DFT results

formula & space group & system & expt. & theory & result \\
\hline
Co$_{7}$Ti$_{4}$Ge$_{6}$ & Im$\bar{3}$m & arsenic at the germanium position (AsGe), 1 in 12 & - & HSE06 & DOS within ~0.4 eV of E$_{F}$ 0.623 states/eV per atom \\
Ta$_{2}$Hf$_{3}$S$_{5}$Se$_{5}$ & P3m1 & arsenic at the sulfur position (AsS) (site 1 of 5), 1 in 15 & - & OFR2 & DOS within ~0.4 eV of E$_{F}$ 0.315 states/eV per atom \\
Pt2Cu3 & P4/mmm & - & - & AM05 & DOS within ~0.4 eV of E$_{F}$ 0.802 states/eV per atom \\
Mo$_{4}$TaSi$_{3}$ & C2/c & neutral vacant silicon site (VSi) (next to 8 Mo and 2 Si), 32-atom cell & - & GGA-PBEsol & DOS within ~0.4 eV of E$_{F}$ 0.630 states/eV per atom \\
Mo$_{5}$Nb$_{3}$CN$_{7}$ & Pm & - & - & rev-vdW-DF2 & DOS within ~0.4 eV of E$_{F}$ 0.307 states/eV per atom \\
HfInCuO$_{4}$ & Pmc2$_{1}$ & neutral vacant oxygen site (VO) (next to 2 Cu and 1 Hf), 28-atom cell & - & HSE06 & DOS within ~0.4 eV of E$_{F}$ 0.071 states/eV per atom \\
Ti$_{6}$N & P$\bar{3}$1m & neutral vacant titanium site (VTi), 28-atom cell & - & HSE06 & DOS within ~0.4 eV of E$_{F}$ 0.518 states/eV per atom \\
Ti$_{2}$HfCr$_{3}$N$_{6}$ & P3m1 & neutral vacant chromium site (VCr) (site 1 of 3), 48-atom cell & - & BEEF-vdW & DOS within ~0.4 eV of E$_{F}$ 0.374 states/eV per atom; spin polarization near the Fermi level 10.22 %; net spin magnetic moment per cell 27.25 μ_B; maximum atom-resolved spin moment 2.610 μ_B \\
CuRhV$_{6}$ & Pm$\bar{3}$ & neutral vacant copper site ($\mathrm{Va_{Cu}}$), 32-atom cell & - & HSE06 & DOS within ~0.4 eV of E$_{F}$ 0.720 states/eV per atom \\
Ga$_{2}$In$_{2}$STe$_{5}$ & Cm & neutral native gallium interstitial ($\mathrm{Ga_{i}}$), 30-atom cell & - & GGA-PBEsol & DOS within ~0.4 eV of E$_{F}$ 0.238 states/eV per atom \\
GaRuZrSc & P4mm & neutral vacant ruthenium site (VRu), 32-atom cell & - & r²SCAN & DOS within ~0.4 eV of E$_{F}$ 0.380 states/eV per atom \\
SrTa3O6 & R3m & - & - & rMS-RPBEl & DOS within ~0.4 eV of E$_{F}$ 0.402 states/eV per atom \\
Sn$_{6}$Mn$_{6}$Mg & P6/mmm & - & ordered moment 2.32 μB (powder, for Mn, 2 K, neutron diffraction) & HSE06 & DOS within ~0.4 eV of E$_{F}$ 0.438 states/eV per atom; spin polarization near the Fermi level -50.23 %; maximum atom-resolved spin moment 3.704 μ_B \\
Pt$_{2}$ScLa$_{2}$ & P4/mbm & - & - & r²SCAN & DOS within ~0.4 eV of E$_{F}$ 0.970 states/eV per atom \\
BiRu2AlO6 & R3 & neutral Al vacancy, 40-atom cell & - & GGA-PBEsol & DOS within ~0.4 eV of E$_{F}$ 0.611 states/eV per atom; spin polarization near the Fermi level -15.51 %; net spin magnetic moment per cell 4.447 μ_B; maximum atom-resolved spin moment 0.682 μ_B \\
ScTaFe4 & F-43m & neutral C interstitial, 24-atom cell & - & GGA-PBEsol & DOS within ~0.4 eV of E$_{F}$ 0.990 states/eV per atom; spin polarization near the Fermi level -8.85 %; net spin magnetic moment per cell 20.76 μ_B; maximum atom-resolved spin moment 1.717 μ_B \\
In$_{2}$CuCo & P4/mmm & gold at the copper position (AuCu), 1 in 8 & - & r²SCAN & DOS within ~0.4 eV of E$_{F}$ 0.366 states/eV per atom; net spin magnetic moment per cell 0.000 μ_B; maximum atom-resolved spin moment 1.260 μ_B \\
FeSi$_{2}$ (iron disilicide) & P4/mmm & osmium at the iron position (OsFe), 1 in 8 & - & GGA-PBEsol & DOS within ~0.4 eV of E$_{F}$ 0.400 states/eV per atom \\
Y2In3 & Fdd2 & Ga substituting for In (11-fold site), 1 in 18 & - & N12 & DOS within ~0.4 eV of E$_{F}$ 0.717 states/eV per atom \\
BiSnPd$_{2}$In & C2/m & - & - & SOGGA & DOS within ~0.4 eV of E$_{F}$ 0.408 states/eV per atom \\
Sn$_{2}$Mg$_{2}$Ca$_{2}$Ba & R$\bar{3}$m & - & - & GGA-PBEsol & DOS within ~0.4 eV of E$_{F}$ 0.273 states/eV per atom \\
ZrTi2N3 & P-3m1 & P substituting for N (site 4 of 4), 1 in 24 & - & GGA-PBEsol & DOS within ~0.4 eV of E$_{F}$ 0.383 states/eV per atom \\
Co$_{9}$LaMg$_{2}$ & C2/m & neutral vacant magnesium site (VMg), 36-atom cell & - & GGA-PBEsol & DOS within ~0.4 eV of E$_{F}$ 1.261 states/eV per atom; spin polarization near the Fermi level -65.68 %; net spin magnetic moment per cell 38.26 μ_B; maximum atom-resolved spin moment 1.570 μ_B \\
SrSi$_{2}$ (strontium disilicide) & R$\bar{3}$m & neutral vacant strontium site (VSr), 24-atom cell & - & r2SCAN+SOC & DOS within ~0.4 eV of E$_{F}$ 0.219 states/eV per atom \\
ZnAu$_{5}$Pd$_{6}$ & Immm & platinum at the gold position (PtAu) (site 2 of 3), 10% Pt & - & HSE06 & DOS within ~0.4 eV of E$_{F}$ 0.413 states/eV per atom \\
B8 aluminum arsenide & - & - & - & optB88-vdW+SOC & DOS within ~0.4 eV of E$_{F}$ 0.220 states/eV per atom \\
Ni$_{6}$Zr$_{3}$Hf & Cm & - & - & r2SCAN+rVV10 & DOS within ~0.4 eV of E$_{F}$ 0.922 states/eV per atom; E$_{mix}$ (ref. Zr$_{2}$Ni$_{3}$ and Hf$_{2}$Ni$_{3}$, both Cmce) 0.568 meV per atom \\
MoW$_{3}$Ta$_{3}$ & Cm & neutral vacant tantalum site (VTa) (site 1 of 3), 28-atom cell & - & HSE06 & DOS within ~0.4 eV of E$_{F}$ 0.554 states/eV per atom \\
Ni$_{5}$Pt$_{6}$P & Immm & - & - & HSE12s & DOS within ~0.4 eV of E$_{F}$ 0.211 states/eV per atom; spin polarization near the Fermi level -12.81 %; maximum atom-resolved spin moment 1.597 μ_B \\
Ti8Ir2AgAu & I4/mmm & - & - & GGA-PBEsol & DOS within ~0.4 eV of E$_{F}$ 0.610 states/eV per atom; E$_{mix}$ (ref. Ti$_{4}$IrAu and Ti$_{4}$IrAg, both P4/mmm) -3.050 meV per atom \\
CuLi$_{2}$As & P$\bar{3}$m1 & zinc at the lithium position (ZnLi), 1 in 36 & - & GGA-PBEsol & DOS within ~0.4 eV of E$_{F}$ 0.091 states/eV per atom \\
GaZr$_{2}$Sb$_{3}$ & P$\bar{4}$m2 & neutral antisite gallium on the zirconium sublattice (GaZr), 24-atom cell & - & optB88-vdW & DOS within ~0.4 eV of E$_{F}$ 0.507 states/eV per atom \\